Simulation summary

According to HSE06 hybrid DFT, the neutral point defect V_Te in Y2O2Te in I4/mmm, tetragonal (simulation box of 25 atoms) has a calculated max. energy gap near EF of 2.203 eV and a calculated gap between the highest occupied and lowest unoccupied levels of 0.141 eV.
According to r2SCAN meta-GGA, the (100) surface of RbNaO in P4/nmm (4.0 Å film) has a calculated band gap Eg of 0.99 eV.
According to r2SCAN meta-GGA, W substituting for Mo (6-fold site) in Mo3C2Si in P63/mmc (1 in 24) (remark: doubtful: the cells may differ in a second way, such as a distortion that only some of them made, so their differences needn't come from the stated change) has a density of electronic states g(E) within roughly 0.4 eV on either side of the Fermi level of 0.625 states/eV per atom.
According to DFT (PBEsol), the neutral point defect V_Al in FeAl2B2 in P4/mbm, tetragonal (simulation box of 40 atoms) (remark: doubtful) has a total spin moment per cell of 0.000 μ_B.
According to PBEsol+D3(BJ), a (010)-oriented slab of K2NaGaAs2 (≈7-Å-thick layer) has a VBM depth below vacuum of 2.26 eV.
According to HSE06 hybrid DFT, a (010) slab of IrNi5Zn6 in Cmmm, orthorhombic (d_slab = 12.2 Å) has a calculated band gap Eg of 0.00 eV.
According to DFT (PBEsol), a (001) slab of Mn2Pt6Ni in Fmmm, orthorhombic (d_slab = 17.4 Å) (remark: not the ground state) has a magnetization M of 0.93 μB per atom.
According to PET-OMat-S (machine-learned potential), rocksalt HgTe has an average volume per atom of 29.1 Å³ per atom. Experimentally, HgTe (F-43m) has a volume of 33.70 Å³/atom (diffraction).
According to r2SCAN meta-GGA, Ir2Ni5Ga in Fmmm, orthorhombic has a unit cell dimension a of 5.175 Å, a unit-cell parameter b of 7.127 Å and a cell parameter along the c axis of 10.27 Å.
According to SevenNet-0 (machine-learned potential), the neutral point defect V_P (5-fold site) in La3Cu4P4 in Immm, orthorhombic (33-atom supercell, elemental reference states) has a defect formation enthalpy ΔHf of 2.66 eV.
At the DFT (PBEsol) level, the neutral point defect V_Te (site 1 of 3) in ordered PbSnSe0.5Te1.5 in P1, triclinic (simulation box of 32 atoms) shows an average outward movement of the atoms coordinating the defect site of -0.091 Å and a greatest distance moved by any host atom of 0.259 Å.
According to r2SCAN meta-GGA, the neutral point defect V_Rh (site 1 of 2) in Rh4PtAl5 in P4/mmm, tetragonal (simulation box of 40 atoms) has a density of electronic states g(E) within roughly 0.4 eV on either side of the Fermi level of 0.308 states/eV per atom.
At the MACE-MPA-0 (machine-learned potential) level, a (001) slab of Y2ZrSb3 in I4/mmm, tetragonal (d_slab = 9.0 Å) shows a γ_surf of 0.50 J m⁻².
According to WC, the point defect Sc_Ti in L12 TiPd3 in Pm-3m, cubic (11.1% Sc doping) (remark: doubtful: the average over energy may be far from the value at the Fermi level itself, and can even change the other way) has a density of electronic states g(E) within roughly 0.4 eV on either side of the Fermi level of 0.576 states/eV per atom.
At the SOGGA level, a (11-20) slab of CuAlF6 in R-3, rhombohedral (d_slab = 4.8 Å) shows a magnetization M of 0.00 μB per atom.
At the DFT-LDA level, the (110) surface of CdZnS2 in I-42d (7.9 Å film) (remark: doubtful: it includes the strain energy of another functional's geometry) shows a γ_surf of 0.56 J m⁻².
At the HSE06 hybrid DFT level, a (010) slab of Ta4W3 in Cm, monoclinic (d_slab = 6.4 Å) (remark: doubtful: it includes the strain energy of another functional's geometry) shows a γ_surf of 3.65 J m⁻².
According to BLYP, TiPd2Zn in I4/mmm, tetragonal (remark: doubtful: the average over energy may be far from the value at the Fermi level itself, and can even change the other way) has a density of electronic states g(E) within roughly 0.4 eV on either side of the Fermi level of 0.801 states/eV per atom.
According to DFT (PBEsol), the point defect Bi_Ti (8-fold site) in Ti5Sn3 in P6_3/mcm, hexagonal (substituted fraction x = 1/20) has a density of electronic states g(E) within roughly 0.4 eV on either side of the Fermi level of 0.955 states/eV per atom.
At the HSE06 hybrid DFT level, the point defect Sn_Pb in SbPbF7 in P-1, triclinic (substituted fraction x = 1/4) (remark: doubtful: it includes the strain energy of another functional's geometry) shows a substitution energy of 0.52 eV.
According to rev-vdW-DF2, La3Rh2In3 in P31m has a density of electronic states g(E) within roughly 0.4 eV on either side of the Fermi level of 0.737 states/eV per atom.
According to vdW-DF2, the point defect Cd_Al in fluorite-type AuAl2 (substituted fraction x = 1/16) (remark: doubtful: it includes the strain energy of another functional's geometry) has a substitution energy of 0.76 eV.
According to HSE06 hybrid DFT, the neutral point defect V_Rh in La2RhSi3 in P6/mmm, hexagonal (simulation box of 24 atoms) has a density of electronic states g(E) within roughly 0.4 eV on either side of the Fermi level of 0.379 states/eV per atom.
At the r²SCAN+rVV10 level, the point defect P_S (next to 4 Cd) in Cd3Hg2ZnS6 in P3m1, trigonal (substituted fraction x = 1/18) shows a calculated gap between the highest occupied and lowest unoccupied levels of 0.000 eV.
According to r2SCAN meta-GGA, the neutral point defect V_Ga (site 3 of 6) in Ga6AlN7 in Cm, monoclinic (28-atom supercell, elemental reference states) has a defect formation enthalpy ΔHf of 7.37 eV.
At the SevenNet-l3i5 (machine-learned potential) level, the point defect Fe_Cu (site 1 of 2) in AgCu6In in P-6m2, hexagonal (substituted fraction x = 1/18) shows a substitution energy of 0.59 eV.
At the r2SCAN meta-GGA level, MnGa12 in Im-3 shows a unit cell dimension a of 7.619 Å.
At the r²SCAN+rVV10 level, the (110) surface of Hg2SSe in I-42d (6.4 Å film) shows a γ_surf of 0.36 J m⁻².
According to DFT-LDA, galena (PbS) has a calculated gap between the highest occupied and lowest unoccupied levels of 0.027 eV.
According to mBEEF, a (100) slab of Mg2AgGaSe4 in I-42m, tetragonal (d_slab = 11.9 Å) (remark: doubtful: it includes the strain energy of another functional's geometry) has a γ_surf of 0.68 J m⁻².
At the TASK level, a (110) slab of ordered CdSe0.5Te0.5 in I-42d, tetragonal (d_slab = 8.9 Å) shows an E_vac − E_CBM of 3.24 eV.
At the HSE06+BSE level, GaAlO3 in P2_1/m, monoclinic shows a 589 nm refractive index with excitonic contributions included of 1.863.